Calculated properties

CuMnCl<sub>3</sub> [C2/m, #12]
functional: r2SCAN+U+rVV10
bulk modulus: 34 GPa

AcBi [Fm-3m, #225]
functional: r2SCAN
net magnetic moment: 0.00 μB per atom

TiVN<sub>2</sub> [R-3m, #166]
functional: PBEsol
bulk modulus: 323 GPa

YPt<sub>2</sub>B<sub>2</sub>C [I4/mmm, #139]
functional: the Boltzmann equation for a metal (on r2SCAN's electron-phonon coupling, with PBEsol's spin-orbit correction)
mean free path of electrons at 300 K in r2SCAN, with any correction for spin-orbit coupling: 3.3 nm
phonon-limited resistivity at 300 K: 50.75 μΩ cm
resistivity at 300 K of a square wire 8 nm wide in r2SCAN, with any correction for spin-orbit coupling: 68.9 μΩ cm
Drude lifetime of the electrons at 300 K in r2SCAN, with any correction for spin-orbit coupling: 4.1 fs
ratio of the highest to the lowest resistivity by direction in r2SCAN, with any correction for spin-orbit coupling: 1.18
phonon-limited resistivity at 300 K along the best direction in r2SCAN, with any correction for spin-orbit coupling: 48.19 μΩ cm

PtCuGa4 [P4/mmm]
functional: r2SCAN, with independent particles
film's extinction coefficient k at 248 nm: 2.04
film's refractive index n at 248 nm: 1.21

La<sub>2</sub>ZnO<sub>2</sub> [I4/mmm, #139]
functional: r2SCAN
phonon-limited resistivity at 300 K along the best direction in r2SCAN: 47.73 μΩ cm
ratio of the highest to the lowest resistivity by direction in r2SCAN: 5.06
phonon-limited resistivity at 77 K by Ziman's formula in r2SCAN: 13.06 μΩ cm
rise of the phonon-limited resistivity with temperature at 300 K in r2SCAN: 0.355 % per K
Drude lifetime of the electrons at 300 K in r2SCAN: 6.3 fs
plasma energy in r2SCAN: 3.45 eV

Li<sub>5</sub>Mn<sub>6</sub>O<sub>12</sub> [P1, #1]
functional: PBEsol+DMFT at 600 K with no U on the anions
photon energy at which an insulator's absorption reaches 5 per μm by DMFT: 2.5 eV
absorption coefficient at 633 nm by DMFT: 3.0 per μm
reflectance at 633 nm by DMFT: 17 %
gap of the paramagnet in DMFT's optics: 1.4 eV
solar absorptance of an insulator's 200 nm film by DMFT: 34 %

MgNi<sub>4</sub>Pt [F-43m, #216]
functional: r2SCAN
bulk modulus: 180 GPa

Ta<sub>6</sub>IrAu [Pm-3, #200]
functional: r2SCAN
shear modulus: 111 GPa
Young's modulus: 288 GPa

Ge4TeS3 [P-1]
functional: r2SCAN+rVV10
bulk modulus: 27 GPa

A15 V3As [Pm-3n], (310) surface
functional: r2SCAN
work function: 4.01 eV

HfTi<sub>5</sub>N<sub>6</sub> [C2/m, #12]
functional: r2SCAN
volume: 9.9 Å³ per atom

ordered Mg<sub>0.5</sub>Zn<sub>0.5</sub>Ga [Pnma, #62]
functional: r2SCAN
coherence length without defects in r2SCAN: 1182 nm
London penetration depth without defects in r2SCAN: 42 nm
product of λ and the phonons' mean square energy: 116.8 meV²
logarithmic mean energy of the phonons that couple in r2SCAN: 11.8 meV

tenorite (CuO)
functional: r2SCAN+U
volume: 10.6 Å³ per atom
lab value: volume = 10.13 Å³/atom (diffraction)

YSiH [Cmcm, #63]
functional: r2SCAN
formation energy: -0.78 eV per atom

BaAs2O6 [P-31m]
functional: PBEsol, with the gap widened to HSE06's
electronic permittivity with the gap widened to HSE06's: 3.1
static permittivity with the gap widened to HSE06's: 10.8